According to DFT (PBEsol), Pd [Fm-3m] has a volume per atom of 15 A^3/atom. In experiments on it, the volume is 14.71 Å³/atom (diffraction). At the DFT (PBEsol) level, Ta3Ge4Si2 [C222, #21] shows a volume per atom of 15 A^3/atom. According to DFT (PBEsol), Pt4SiGe [I41/amd, #141] has a volume per atom of 16 A^3/atom. At the DFT (PBEsol) level, HgZn4Se3Te2 [R3m] shows a volume per atom of 26 A^3/atom. At the PET-OMat-S+D3(BJ) (machine-learned potential) level, InGaSe2 [R3m, #160] shows a volume per atom of 27 A^3/atom. At the PET-MAD-S 1.6+D3(BJ) (machine-learned potential) level, ZnSiN2 [P3m1, #156] shows a volume per atom of 10 A^3/atom. According to DFT (PBEsol), Ge3Sn2SiN8 [C2, #5] has a volume per atom of 12 A^3/atom. At the DFT-LDA level, MnGe [P213, #198] shows a volume per atom of 12 A^3/atom.